compound & symmetry & case & method & remark & result & measured \\
\hline
Sn$_2$HfSe$_6$ & R$\bar{3}$, no. 148 & - & HSE12 & - & calculated maximum gap around the Fermi energy 1.173 eV; calculated energy gap between occupied and unoccupied states 1.173 eV & - \\
SnZn$_5$Ca$_6$ & Immm, no. 71 & - & HISS & - & density of states N(E) averaged over approximately E$_F$ ± 0.4 eV 0.445 states/eV per atom & - \\
PdTiZr & I4mm, no. 107 & Hf atom occupying a Ti lattice site, 1 in 9 & PBEsol & - & density of states N(E) averaged over approximately E$_F$ ± 0.4 eV 0.799 states/eV per atom & - \\
Al$_6$Cu$_3$Co & P3m1, no. 156 & (11$\bar{2}$0) face, 4.1 Å film & HISS & - & density of states N(E) averaged over approximately E$_F$ ± 0.2 eV 0.369 states/eV per atom & - \\
Pd2Cu13 & P-1 & neutral Cu vacancy (site 2 of 7), 30-atom cell, Cu-rich & HSE06 & doubtful: it includes the strain energy of another functional's geometry & E$_f$ 0.97 eV & - \\
Nb$_2$TiZrI$_{12}$ & C2/m, no. 12 & - & rev-vdW-DF2 & doubtful & formation energy referenced to the P$\bar{3}$1m phases of ZrNbI$_6$ and TiNbI$_6$ 0.372 meV/atom & - \\
Fe$_2$MnF$_8$ & I$\bar{4}$2m, no. 121 & (101) face, 13.0 Å film & HISS & not the ground state; doubtful: this k-mesh is coarse for a metal & conduction band minimum below the vacuum level 6.44 eV & - \\
Hf$_3$N & R$\bar{3}$c, no. 167 & - & r²SCAN & - & volume per atom 17.3 Å^3/atom & - \\
ZnCo$_4$Hf$_5$ & P4/mmm, no. 123 & - & r²SCAN & doubtful & lowest ω$_{opt}$(Γ) (< 0 if imaginary) 49.32 1/cm & - \\
Rb$_2$K$_4$SbBi & P$\bar{6}$m2, no. 187 & - & PET-OMat-S (machine-learned potential) & - & bulk modulus B$_0$ 10 GPa & - \\
Zn$_6$AgAu$_8$ & - & (0001) thin film, about 11 Å thick (on the ordered crystal's own axes), with Ni for the outermost Au & PBEsol & doubtful: the k-mesh, or the interpolation on it, may be too coarse & E$_{vac}$ − E$_F$ 4.70 eV & - \\
BiHgBaRb & F$\bar{4}$3m, no. 216 & (110) face, 8.9 Å film & HSE06 & - & valence band maximum below the vacuum level 3.06 eV & - \\
Tl$_4$Br$_3$At & Cmmm, no. 65 & Zn atom occupying a Tl lattice site (next to 2 At and 4 Br), 1 in 16 & r²SCAN & - & net spin magnetic moment per cell 1 Bohr magnetons; maximum atom-resolved spin moment 0.396 Bohr magnetons & - \\
K$_3$Cl$_2$I & P$\bar{3}$m1, no. 164 & - & HSE06 & - & volume per atom 36.1 Å^3/atom & - \\
Ga$_2$Ni$_3$Mn & P$\bar{3}$m1, no. 164 & (10$\bar{1}$0) face, 7.0 Å film & PBEsol & - & net magnetization 0.67 Bohr magnetons per atom & - \\
In2GeSiO7 & Cm & Sc substituting for In, 1 in 6 & r²SCAN & - & energy of substitution -5.11 eV & - \\
W3MoGe4Si4 & P4mm & neutral Mo vacancy, 48-atom cell & r²SCAN & - & mean outward relaxation of the nearest neighbours around the defect -0.042 angstrom; maximum host-atom displacement 0.083 angstrom & - \\
ZnCa$_2$N$_2$ & I4/mmm, no. 139 & (100) face, 7.1 Å film & r²SCAN & - & calculated band gap 0.00 eV & bulk ZnCa2N2 (crystalline ZnCa2N2, I4/mmm): band gap = 1.6 eV (powder) \\
NiFe$_2$Mn & R$\bar{3}$m, no. 166 & - & HSE06 & - & density of states N(E) averaged over approximately E$_F$ ± 0.2 eV 0.407 states/eV per atom; spin polarization ratio near the Fermi energy -49.57 %; maximum atom-resolved spin moment 3.370 Bohr magnetons & - \\
ScAg3P2O8 & C2/m & - & rMS-RPBEl & - & formation energy from the elements -1.73 eV/atom & - \\
SrPdSn3 & I4mm & neutral Sn-on-Pd antisite, 25-atom cell, from the pure elements & PET-OMAD-S (machine-learned potential) & - & E$_f$ 2.25 eV & - \\
MoP & P-6m2 & - & MS0 & - & density of states N(E) averaged over approximately E$_F$ ± 0.4 eV 0.378 states/eV per atom & - \\
ReTl$_2$Cl$_2$Br$_4$ & C2/m, no. 12 & - & PBEsol & not the ground state & volume per atom 28.2 Å^3/atom & - \\
Co$_2$Sc & P6$_3$/mmc, no. 194 & - & r²SCAN+rVV10 & - & calculated band gap 0.00 eV & Co2Sc (MgCu2 type, Fd-3m): band gap = 0 eV (a metal, no gap) \\